First-principles data

- tetragonal Ti₂CaPbO₆ [I4̄2m]: DFT-PBEsol cell volume per atom 11.6 Å³/atom
- rock-salt BaS [Fm-3m]: PET-MAD-S 1.6+D3(BJ) (machine-learned potential) cell volume per atom 32.6 Å³/atom [lab value: volume = 32.58 Å³/atom (diffraction)]
- hcp Ni [P6₃/mmc], in the ferromagnetic phase: DFT (r2SCAN) density of states N(E) averaged over approximately EF ± 0.4 eV 1.458 states/eV per atom, spin polarisation in the vicinity of the Fermi level -79.29 %, maximum spin magnetic moment on a single atom 0.706 μ_B [lab value: Ni (fcc, Fm-3m): ordered moment = 0.6 μB (for Ni, 0 K, neutron diffraction)]
- cubic RuSi₂ [Fm3̄m], at the lattice parameters of CoSi₂: rVV10 density of states N(E) averaged over approximately EF ± 0.2 eV 0.619 states/eV per atom
- B2 NiAl [Pm-3m], +3% shear strain between [110] and [001]: PET-OMAD-S (machine-learned potential) strain energy per atom 3.763 meV atom⁻¹, shearing stress (τ) 3.420 GPa
- tetragonal ordered ZnSe₀.₄Te₀.₆ [I4̄m2]: DFT-PBE cell volume per atom 27.1 Å³/atom
- Hg5Zn3SSe7 [R3m]: DFT-PBEsol density ρ 7.116 g/cm³, nearest-neighbor distance averaged over all atoms 2.531 Å, cell length a 4.174 Å, c lattice constant 82.77 Å, mean bond length between the Hg site and its 4 nearest neighbours 2.614 Å
- trigonal InRhLi₂O₄ [P3̄m1]: AM05 formation enthalpy -1.33 eV per atom